HSE03 run on Ag2Se (space group P-3m1) finished: calculated band gap = 0.00 eV; vs measured: Ag2Se (P212121): band gap = 0.2 eV (polycrystal)